compound	symmetry	system	theory	theoretical band gap [eV]	measured
RuSe2	Pa-3	(001) surface, 5.9 Å film	DFT (PBE)	0.5	bulk RuSe2 (Pa-3): band gap = 0.9 eV
Sc2InAlN4	P3m1	(11-20) surface, 8.7 Å film	DFT (PBE)	1.4	-
BN	P-6m2, #187	-	HSE06@PBE	5.7	optical gap = 6.04 eV (deep-UV cryogenic micro-photoluminescence of the exciton)
TiIrO4	Cmmm, #65	(100) surface plane, thickness t = 6.4 Å	DFT (LDA)	0.0	-
ScInAlGaN4	P2/m, #10	-	DFT (PBEsol)	0.8	-
Ge	P43212	(001) surface, 7.1 Å film, hydrogen-capped	hybrid DFT (HSE06)	2.1	-
Al3GaN4	P63mc, #186	-	HSE06@PBE	4.7	Al3GaN4 (alloy, P63mc): band gap = 5.2 eV (film, doped, 295 K, photoluminescence)
YI3	R-3, #148	-	PBE+D3(BJ)	2.6	-
α-cristobalite SiO2	-	-	HSE06@PBE	7.4	SiO2 (phase not stated): band gap = 9.0 eV (indirect)
Sn2SSe	Pmc21, #26	-	HSE06@PBE	0.9	-
VCoSi	Pnma, #62	(100) surface plane, thickness t = 5.9 Å	WC	0.0	-
Fe2Co3	I4/mmm, #139	-	DFT (PBE)	0.0	-
3R-MoSe2	-	two-dimensional structure, 4-layer slab	HSE06@PBE	1.3	MoSe2 (R3m): optical gap = 1.54 eV (nanostructure, 1 layer, photoluminescence)
h-MgO	-	(10-10) surface plane, thickness t = 18.1 Å	LAK	3.7	bulk MgO (rock-salt, Fm-3m): band gap = 7.8 eV (approximate)
RuIr	P-6m2	(11-20) surface, 9.5 Å film	revPBE	0.0	-
cotunnite-type CaH2	-	(010) surface plane, thickness t = 7.1 Å	DFT (PBEsol)	3.0	-
Hg2P3Cl	C2/c	-	DFT (PBEsol)	1.0	-
TaW2	Fmmm	(001) surface, 20.3 Å film	WC	0.0	-
HfTiCl8	P2, #3	-	r2SCAN+rVV10	2.6	-
HfPtGe2	Pmn21	(010) surface, 11.7 Å film	DFT (PBEsol)	0.0	-
MnSTe	Pca21	-	DFT (PBE)	0.0	-
GeBi2Te4	R-3m, #166	two-dimensional structure, 1-layer-thick film	vdW-DF-cx	1.0	bulk GeBi2Te4 (R-3m): band gap = 0.23 eV
ThCu2Si2	P4/nmm, #129	(100) surface plane, thickness t = 8.2 Å	r2SCAN+SOC	0.0	-
HfTeF2	P4/mmm	-	revTPSS	0.2	-
galena (PbS)	-	-	hybrid DFT (HSE06)	1.0	band gap = 0.41 eV (bulk)
PdAs2	-	(001) surface slab, around 9 angstroms thick, outermost arsenic swapped out for bismuth	DFT (r2SCAN)	0.0	-
VP2O7	P21, #4	-	HSE03	2.5	-
tetragonal SnO	-	-	PBE+rVV10L	0.0	band gap = 0.7 eV
CdHgSeTe	P3m1, #156	-	DFT (PBEsol)	0.0	-
Ba2F2ClI	P4mm	-	DFT (PBE)	4.5	-
GaAlO3	R-3, #148	(0001) surface plane, thickness t = 4.5 Å	DFT (PBE)	2.7	GaAlO3 (alloy, R-3c): band gap = 6.45 eV (film, XPS energy-loss onset)
LaZnSbO	-	(100) film, about 8 Å thick (on the ordered crystal's own axes), with As for the outermost Sb	hybrid DFT (HSE06)	1.5	-